In5AlN4As2 (P3m1) by PET-OMat-S (machine-learned potential) => energy of formation 0.05 eV per atom
TaAg (P4/mmm) by PBEsol => energy of formation 0.33 eV per atom
WRuN2 (P3m1) by HSE06 (remark: doubtful: it relaxed to a cell whose proportions differ from the given one's by over 8%) => energy of formation 0.20 eV per atom
CaAg2 (Imma) by PBEsol => energy of formation -0.28 eV per atom [observed: formation enthalpy = -72 kJ/mol (by solution calorimetry)]
Cd5SeTe4 (I-4m2) by r2SCAN+D3(BJ)+SOC (remark: doubtful: it includes the strain energy of another functional's geometry) => energy of formation -0.55 eV per atom
PdPtS2 (Pmmm) by MS-PBEl => energy of formation -0.33 eV per atom
Mg3BiClI2 (Pm) by r2SCAN => energy of formation -1.05 eV per atom
Sc2Ga (I4/mmm) by optPBE-vdW => energy of formation -0.41 eV per atom